First-principles data

r²SCAN+U gives monoclinic NiBiO₃ (Pm) a maximum local magnetic moment of 1.67 μB, a saturation magnetisation μ_0M_s of 0.00 T and a ferromagnetic stabilization energy relative to the lowest competing magnetic order of -107 meV per magnetic atom. Experimentally, NiBiO3 (P-1) has an ordered moment of 1.76 μB (for Ni, 5 K, neutron powder diffraction).